Simulation summary

- Al2MgCGe (P3m1), under uniaxial strain of -1.2% in the [0001] direction: DFT-r2SCAN DOS near EF (about ±0.2 eV) 0.108 states/eV per atom, E_strained − E_unstrained 0.919 meV atom⁻¹, uniaxial stress σ (positive in tension) -1.594 GPa
- Mo2Ni (I4/mmm): DFT-PBEsol lowest zone-center optical phonon frequency (negative if imaginary) 137.3 cm^-1
- Pb7S2Se5 (C2/m): DFT-PBE (remark: doubtful) harmonic average of the effective mass of holes over crystal directions 0.154 m₀
- In6Se7 (P21/m), under biaxial strain of +0.8% in the (001) plane: DFT-PBEsol V/N 25 Å³ per atom [measured: unstrained In6Se7 (P21): volume 25.55 Å³/atom (diffraction)]